Calculations on Li3Sb (#221) with PET-OMat-S (machine-learned potential) yield an enthalpy of formation of -0.46 eV/atom. With PBEsol, we obtain for Ga3NPAs (P3m1) an enthalpy of formation of -0.18 eV/atom. With PET-MAD-S 1.6 (machine-learned potential), we obtain for Ca4BiNbS8 (#12) an enthalpy of formation of -1.51 eV/atom. With PBEsol, we obtain for Cu6GaSi (#25) an enthalpy of formation of -0.12 eV/atom. With MACE-MPA-0 (machine-learned potential), we obtain for Ca3Zr3In2C2 (#115) an enthalpy of formation of -0.27 eV/atom. Calculations on CsKH4SO5 (#8) with PBE yield an enthalpy of formation of -1.37 eV/atom. Calculations on Sn3Ge3Si4 (Imm2) with PBE yield an enthalpy of formation of 0.11 eV/atom. Calculations on GeZrN2 (#187) with LDA yield an enthalpy of formation of -0.67 eV/atom. Calculations on HfGeZr2O8 (I-42m) with MACE-MPA-0 (machine-learned potential) yield an enthalpy of formation of -3.15 eV/atom. Calculations on Ba2PbHfO6 (#123) with PBEsol yield an enthalpy of formation of -2.62 eV/atom. Calculations on Sc2YN3 (#139) with PBEsol yield an enthalpy of formation of -1.96 eV/atom. Calculations on Hf3Zr4N7 (#71) with vdW-DF2 (remark: doubtful: it includes the strain energy of another functional's geometry) yield an enthalpy of formation of -1.86 eV/atom. With PET-MAD-S 1.6 (machine-learned potential), we obtain for HgSiNP (#187) (remark: doubtful: it includes the strain energy of another functional's geometry) an enthalpy of formation of 1.19 eV/atom. With PET-MAD-S 1.6 (machine-learned potential), we obtain for TaSiC2 (#186) an enthalpy of formation of -0.05 eV/atom. Calculations on Zn5Se2Te3 (#119) with PBE yield an enthalpy of formation of -0.54 eV/atom. With PBE, we obtain for NaSb2NbO6 (#99) (remark: doubtful: it includes the strain energy of another functional's geometry) an enthalpy of formation of -1.59 eV/atom. With PBE, we obtain for PtGe (#119) an enthalpy of formation of -0.07 eV/atom. As measured, PtGe (Pnma) has a formation enthalpy of -90.79 kJ/mol (direct synthesis calorimetry). Calculations on Mo2Ti2CN3 (#25) with rSCAN (remark: doubtful: it includes the strain energy of another functional's geometry) yield an enthalpy of formation of -1.01 eV/atom. Calculations on Na2CaH2Cl2 (#123) with LDA yield an enthalpy of formation of -1.21 eV/atom. Calculations on HfZrTiN3 (#164) (P-3m1 order with 0% unlike pairs) with r2SCAN (remark: doubtful: it includes the strain energy of another functional's geometry) yield an enthalpy of formation of -1.95 eV/atom. With r2SCAN, we obtain for Ba2InSbTe5 (#36) (remark: doubtful: it includes the strain energy of another functional's geometry) an enthalpy of formation of -1.10 eV/atom. With PBEsol, we obtain for OsFe2Pt (#123) an enthalpy of formation of 0.05 eV/atom. Calculations on SnCO4 (#82) with PBE+D3 (remark: doubtful: it includes the strain energy of another functional's geometry) yield an enthalpy of formation of -1.18 eV/atom. With r2SCAN, we obtain for ScBN2 (#8) (remark: doubtful: it includes the strain energy of another functional's geometry) an enthalpy of formation of -1.19 eV/atom. With PBE, we obtain for Mn15Co (#221) (remark: doubtful: it includes the strain energy of another functional's geometry) an enthalpy of formation of 0.11 eV/atom. With SevenNet-0 (machine-learned potential), we obtain for HfZrO4 (#88) an enthalpy of formation of -3.44 eV/atom. Calculations on MnPtIn (P63/mmc) with AM05 (remark: doubtful: it includes the strain energy of another functional's geometry) yield an enthalpy of formation of -0.13 eV/atom. With LDA, we obtain for D0a NbNi3 (remark: doubtful: it includes the strain energy of another functional's geometry) an enthalpy of formation of -0.35 eV/atom. As measured, it has a formation enthalpy of -130 kJ/mol (give or take 0.049, by calorimetry). Calculations on AgCuN (#194) with PBEsol yield an enthalpy of formation of 0.75 eV/atom. With revPBE, we obtain for TiSiC2 (#156) (P3m1 order with 12% unlike pairs) (remark: doubtful: it includes the strain energy of another functional's geometry) an enthalpy of formation of -0.17 eV/atom. With revPBE, we obtain for TaNbCN (#156) an enthalpy of formation of -0.41 eV/atom. Calculations on MgCdZnS3 (#156) with r2SCAN yield an enthalpy of formation of -1.12 eV/atom.